Simulation summary

Compound  Space group  Theory  Remark  Magnetic moment [μB/atom]  observed
N3WY  C2/c  DFT-r2SCAN  -  0.00  -
AuIn5Te8  P-42m  r2SCAN+rVV10  -  0.00  -
ordered ZnSe0.8S0.2  R3m  DFT-HSE06  -  0.00  -
Ni3Pd4  C2/m  DFT-r2SCAN  -  0.56  -
Cu13Li3  Amm2  DFT-r2SCAN  -  0.00  -
B6Co12Pr  R-3m  DFT-r2SCAN  4f moments left out  0.51  saturation moment per atom = 0.442 μB (SrNi12B6 type, 4.2 K)
MgN2Zr  I41/amd  HSE06+D3  -  0.00  -
NdRh2Ge2  I4/mmm  DFT-r2SCAN  4f moments left out  0.00  saturation moment per atom = 0.518 μB (in a saturating field, 4.2 K, extraction magnetometry)